First-principles data

PBEsol run on diindium trioxide [P63/mmc] finished: mean atomic volume = 13.5 A^3/atom; vs measured: In2O3 (R-3c): volume = 12.61 Å³/atom (diffraction)
LDA+SOC run on L12 Fe3Ge, (001) plane strained biaxially by +1.6%, remaining dimensions unchanged finished: density of states N(E) averaged over approximately EF ± 0.2 eV = 0.985 states/eV per atom, largest atomic spin magnetic moment = 2.165 Bohr magnetons, largest orbital moment magnitude on any atom = 0.069 Bohr magnetons; vs measured: unstrained Fe3Ge (Pm-3m): ordered moment = 2.2 μB (for Fe, by magnetisation measurements)